Calculated properties

Task: estimate the r²SCAN+rVV10 result for Ag2VO4 (space group I-42m).
Answer: volume 14 Å³ per atom

Q: What does r²SCAN give for rhombohedral CuNbBr$_{3}$Cl$_{3}$ (space group R3, No. 146)?
A: The volume is 29 Å³ per atom.

Task: estimate the r²SCAN+U result for cubic Na$_{3}$CrF$_{6}$ (sodium chromium fluoride) (space group Fm$\bar{3}$m, No. 225).
Answer: volume 13 Å³ per atom
Measurements on Na3CrF6 (P21/c) find a volume of 12.39 Å³/atom (diffraction).

Task: estimate the r²SCAN+rVV10 result for monoclinic LaBi$_{3}$S$_{6}$ (lanthanum bismuth sulfide) (space group P2$_{1}$/m, No. 11).
Answer: volume 25 Å³ per atom

Task: estimate the optB86b-vdW result for monoclinic NbSe$_{2}$Cl$_{2}$ (space group C2/m, No. 12).
Answer: volume 23 Å³ per atom
When NbSe2Cl2 (P-1) is measured, the volume is 23.68 Å³/atom (diffraction).

Task: estimate the r²SCAN+rVV10 result for orthorhombic BaSbS$_{2}$F (space group Pmn2$_{1}$, No. 31).
Answer: volume 25 Å³ per atom

Task: estimate the r²SCAN+D4 result for orthorhombic N$_{3}$Br (space group Pmc2$_{1}$, No. 26).
Answer: volume 25 Å³ per atom

Task: estimate the r²SCAN result for Ti3Al (space group P63/mmc).
Answer: volume 17 Å³ per atom
Experimentally, Ti3Al (P63/mmc) has a volume of 16.72 Å³/atom (300 K, diffraction).

Task: estimate the r²SCAN result for tetragonal CaRhGeH (space group P4/nmm, No. 129).
Answer: volume 17 Å³ per atom

Task: estimate the r²SCAN+rVV10 result for tetragonal CuCd$_{2}$InSe$_{4}$ (copper cadmium indium selenide) (space group I$\bar{4}$2m, No. 121).
Answer: volume 26 Å³ per atom

Q: What does r²SCAN give for hexagonal KLaF$_{4}$ (space group P$\bar{6}$, No. 174)?
A: The volume is 15 Å³ per atom.

Q: What does r²SCAN+rVV10 give for tetragonal KTeS (space group I$\bar{4}$2d, No. 122)?
A: The volume is 32 Å³ per atom.